First-principles data

Formula & Symmetry & Case & expt. & Functional & Remark & Result \\
\hline
orthorhombic WMoIrNi & Pmmm & - & - & LDA & - & average DOS within approximately ±0.2 eV of the Fermi level 0.675 states/eV per atom; mean Fermi velocity ⟨v$_{F}$⟩ 4.262 10⁵ m/s \\
hexagonal MnAl$_{2}$ & P6/mmm & - & - & HSE & not the ground state & average volume per atom 16.5 Å3/atom \\
tetragonal Mg$_{4}$ZnO$_{5}$ & I4/mmm & +2.4% biaxial strain parallel to (001) & - & r²SCAN & - & mean κ$_{lat}$ (T = 300 K) 15.65 W m-1 K-1; phonon thermal conductivity perpendicular to the c-axis at room temperature 16.27 W m-1 K-1; average lattice thermal conductivity of the isotopically pure crystal at room temperature 16.06 W m-1 K-1 \\
tetragonal LaNiGe$_{2}$Si & I4mm & - & - & MACE-MPA-0 (machine-learned potential) & - & average volume per atom 18.5 Å3/atom \\
cubic MnCo$_{2}$Sn & Fm$\bar{3}$m & - & saturation moment per atom = 1.225 μB (polycrystal, 4.2 K, magnetisation at 70 kOe) & GGA-PBEsol & - & net spin moment 1.25 μB/atom \\
tetragonal MgY$_{2}$ZrN$_{4}$ & I$\bar{4}$2m & - & - & HSE & - & conduction-band effective mass 0.79 mₑ \\
triclinic AgAuBr$_{2}$Cl$_{2}$ & P$\bar{1}$ & -4.5% biaxial strain parallel to (001) & - & rVV10 & - & lowest zone-center optical phonon frequency (negative if imaginary) 25.85 cm^-1 \\
rhombohedral ZnCN$_{2}$ & R$\bar{3}$m & - & - & GLLB-SC & doubtful & hole effective mass m$_{h}$* harmonically averaged over directions 0.901 mₑ \\
monoclinic CaMnBr$_{4}$Cl$_{2}$ & C2 & - & - & DD-r²SCANH & - & net spin moment 0.38 μB/atom \\
tetragonal SbSO & I4/mmm & uniaxially strained by +2% along [110], zero transverse strain & - & HISS & doubtful & computed energy gap 0.60 eV \\
CoAu3 & R-3m & - & - & GGA-PBEsol & - & net spin moment 0.45 μB/atom \\
trigonal Mg$_{3}$Zn$_{5}$S$_{7}$Se & P3m1 & - & - & HLE16 & - & hole effective mass m$_{h}$* harmonically averaged over directions 0.669 mₑ \\